Computed values

Calculations on Pb3S2Se (C2/m) (+4.5% shear strain between [001] and [010]) with HSE03 yield a theoretical Eg of 0.5 eV.

With HSE06@PBE, we obtain for Ba4HfZr3O12 (Im-3m) (+2% biaxial strain in the (001) plane) a theoretical Eg of 5.0 eV.

Calculations on rhombohedral lithium metaniobate (R3̄c) (pressure: 12 GPa) with r²SCAN yield a theoretical Eg of 3.0 eV. As measured, LiNbO3 (R3c) at ambient pressure has an optical gap of 3.8 eV (single crystal, onset of fundamental absorption, approximate).

With HSE06@PBE, we obtain for orthorhombic GeSnS₂ (Pma2) a theoretical Eg of 1.1 eV.

Calculations on monoclinic In₄PAs₂Sb (Pm) with PW91 yield a theoretical Eg of 0.0 eV.

With DFT-LDA, we obtain for orthorhombic Pt₃Ru₇ (Amm2) a theoretical Eg of 0.0 eV.

With AM05, we obtain for monoclinic W₆Ta (C2/m) ((001) in-plane biaxial strain of -2.4%) a theoretical Eg of 0.0 eV.

Calculations on rhombohedral Zn₃GeO₄ (R3m) with vdW-DF2 yield a theoretical Eg of 0.2 eV.

With HSE, we obtain for monoclinic Al₃Ga₂Sc₂N₇ (Cm) a theoretical Eg of 3.4 eV.

Calculations on tetragonal GaIn₂As₃ (I4̄m2) with HSE06+D3(BJ) yield a theoretical Eg of 0.3 eV.

Calculations on orthorhombic CoScSi (Pnma) (uniaxially strained by -2.25% along [100]) with r²SCAN yield a theoretical Eg of 0.0 eV.

Calculations on sulvanite-type copper tantalum selenide (uniaxially strained by +0.8% along [111]) with r2SCAN+D3(BJ) yield a theoretical Eg of 1.8 eV. In experiments on unstrained Cu3TaSe4 (P-43m), the band gap is 2.36 eV (powder, optical measurement).